Computed values

DFT-r2SCAN gives SbI3 (C2/m) (remark: without LO-TO splitting) a highest phonon wavenumber at q = 0 (without LO–TO splitting) of 186 cm⁻¹. Measurements on SbI3 (R-3) find a highest zone-centre phonon of 177 cm⁻¹ (powder, Au mode, dispersed in Nujol, infrared absorption). DFT-r2SCAN predicts that monoclinic C3In2N6 (C2/m) (remark: without LO-TO splitting) has a highest phonon wavenumber at q = 0 (without LO–TO splitting) of 2105 cm⁻¹. DFT-r2SCAN predicts that monoclinic cobalt diphosphide (P2_1/c) (remark: without LO-TO splitting) has a highest phonon wavenumber at q = 0 (without LO–TO splitting) of 495 cm⁻¹. DFT-r2SCAN gives tetragonal N2Nd2S2Ti (I4/mmm) (remark: without LO-TO splitting) a highest phonon wavenumber at q = 0 (without LO–TO splitting) of 511 cm⁻¹. r2SCAN+rVV10 predicts that K2AgNbS4 (Fddd) (remark: without LO-TO splitting) has a highest phonon wavenumber at q = 0 (without LO–TO splitting) of 449 cm⁻¹. r2SCAN+rVV10 gives RbPt2Se3 (R-3m) (remark: without LO-TO splitting) a highest phonon wavenumber at q = 0 (without LO–TO splitting) of 228 cm⁻¹. DFT-r2SCAN gives SrCuSeF (P4/nmm) (remark: without LO-TO splitting) a highest phonon wavenumber at q = 0 (without LO–TO splitting) of 305 cm⁻¹. r2SCAN+rVV10 gives monoclinic O13S4Sr (C2/c) (remark: without LO-TO splitting) a highest phonon wavenumber at q = 0 (without LO–TO splitting) of 1418 cm⁻¹. DFT-r2SCAN predicts that rhombohedral BiRbS2 (R-3m) (remark: without LO-TO splitting) has a highest phonon wavenumber at q = 0 (without LO–TO splitting) of 253 cm⁻¹. DFT-r2SCAN predicts that monoclinic CoO6Pr2Sc (P2_1/c) (remark: without LO-TO splitting) has a highest phonon wavenumber at q = 0 (without LO–TO splitting) of 712 cm⁻¹. DFT-r2SCAN gives brannerite-type zinc metavanadate (remark: without LO-TO splitting) a highest phonon wavenumber at q = 0 (without LO–TO splitting) of 950 cm⁻¹. As measured, it has a highest zone-centre phonon of 914 cm⁻¹ (powder, Raman). r2SCAN+rVV10 gives NaCuZrS3 (Cmcm) (remark: without LO-TO splitting) a highest phonon wavenumber at q = 0 (without LO–TO splitting) of 335 cm⁻¹. r2SCAN+rVV10 gives rhombohedral INaO6Sr2 (R-3) (remark: without LO-TO splitting) a highest phonon wavenumber at q = 0 (without LO–TO splitting) of 742 cm⁻¹. Experimentally, INaO6Sr2 (P21/c) has a highest zone-centre phonon of 722 cm⁻¹ (powder, Raman). r2SCAN+rVV10 gives tetragonal As2Cs5K (P4/mmm) (remark: without LO-TO splitting) a highest phonon wavenumber at q = 0 (without LO–TO splitting) of 113 cm⁻¹. DFT-r2SCAN predicts that elpasolite Cs2F6GaK (remark: without LO-TO splitting) has a highest phonon wavenumber at q = 0 (without LO–TO splitting) of 523 cm⁻¹. DFT-r2SCAN gives orthorhombic Cs2PoSe2 (Immm) (remark: without LO-TO splitting) a highest phonon wavenumber at q = 0 (without LO–TO splitting) of 152 cm⁻¹. DFT-r2SCAN gives GeBr2 (P-3m1) (remark: without LO-TO splitting) a highest phonon wavenumber at q = 0 (without LO–TO splitting) of 195 cm⁻¹. r2SCAN+rVV10 gives LiCl3·2H2O (P2/m) (remark: without LO-TO splitting) a highest phonon wavenumber at q = 0 (without LO–TO splitting) of 3698 cm⁻¹. r2SCAN+rVV10 gives TlPbAcCl6 (Imm2) (remark: without LO-TO splitting) a highest phonon wavenumber at q = 0 (without LO–TO splitting) of 221 cm⁻¹. DFT-r2SCAN predicts that tetragonal BaO5SiSr2 (I4/mcm) (remark: without LO-TO splitting) has a highest phonon wavenumber at q = 0 (without LO–TO splitting) of 929 cm⁻¹. r2SCAN+rVV10 gives monoclinic ClNbO4 (Cm) (remark: without LO-TO splitting) a highest phonon wavenumber at q = 0 (without LO–TO splitting) of 976 cm⁻¹. DFT-r2SCAN predicts that tetragonal sodium technetate(VII) (P4/nbm) (remark: without LO-TO splitting) has a highest phonon wavenumber at q = 0 (without LO–TO splitting) of 950 cm⁻¹. DFT-r2SCAN predicts that tetragonal BaCuO4RbZr (P4/nmm) (remark: without LO-TO splitting) has a highest phonon wavenumber at q = 0 (without LO–TO splitting) of 790 cm⁻¹. r2SCAN+rVV10 gives Zr2Te4O11Cl2 (P-1) (remark: without LO-TO splitting) a highest phonon wavenumber at q = 0 (without LO–TO splitting) of 927 cm⁻¹.